compound  space group  case  method  remark  result  lab value
O4 Si1 Sn1  Ima2, #46  -  r2SCAN  -  cell volume per atom 23.6 Å³ per atom  -
Co1 Cu2 Pt1  P2/m, #10  -  MACE-MPA-0 (machine-learned potential)  -  heat of formation -0.01 eV/atom  -
PtCo3Ge2Si2  Pm  at 6 GPa  PBEsol  doubtful: the average over energy may be far from the value at the Fermi level itself, and can even change the other way  DOS within ~0.2 eV of EF 0.379 states/eV per atom  -
H2 Li1 Na1  P4/mmm, #123  +2% biaxial strain in the (001) plane  PBE+D3(BJ)  -  electron effective mass m* 0.46 m₀  -
Mg2 O6 Si1 Sn1  R3, #146  -  SevenNet-0 (machine-learned potential)  -  elastic stiffness c44 62.37 GPa  -
Co1 Ni1 Ru2  P-6m2, #187  -  PBEsol  -  product of resistivity and electron mean free path in the ab plane 5.099 10⁻¹⁶ Ω m²; bulk resistivity × MFP, c direction 9.503 10⁻¹⁶ Ω m²  -
α-Li₃N  -  -  r2SCAN  -  theoretical VBM–CBM gap 1.45 eV  band gap 2.2 eV (300 K)
Lu1 Na1 S2  R-3m, #166  -  HSE06@PBE  -  theoretical minimum direct band gap 4.405 eV  -
Mn5Si3-type Nb₅Si₃  -  at 4 GPa  PBE  -  cell volume per atom 16.0 Å³ per atom  Nb5Si3 (I4/mcm) at ambient pressure: volume 16.03 Å³/atom (diffraction)
C1 N2 Ta3  Imm2, #44  Imm2 order with 33% unlike pairs  PBE  -  cell volume per atom 11.0 Å³ per atom  -
Ga1 Li1 O4 Si1  I2₁2₁2₁, #24  at 3 GPa  r2SCAN  -  electron effective mass m* 0.44 m₀  -
B3 N4 Sb1  Pmm2, #25  -  PW91  -  DOS within ~0.2 eV of EF 0.216 states/eV per atom  -
In2Ga2Al3P7  I-4m2  -  LDA  -  hole effective mass (harmonic mean over directions) 0.240 m₀  -
Ta2Nb2CN3  P3m1  +1.5% biaxial strain in the (0001) plane  PBE  -  a-axis lattice constant 3.051 Å; lattice constant c 11.01 Å; crystallographic density Dx 11.26 g/cm3; mean distance to the closest neighbouring atom 2.214 Å; minimum distance from Ta to its nearest neighbors 2.204 Å; distance from Ta to its farthest first-shell neighbor 2.273 Å  -
Li1 O6 Sb1 Zn3  R-3c, #167  -  r2SCAN  doubtful: it includes the strain energy of another functional's geometry  heat of formation -1.62 eV/atom  -
In2Fe2CSe  P4mm  +1.6% biaxial strain in the (001) plane  PBE  -  DOS within ~0.2 eV of EF 0.540 states/eV per atom  -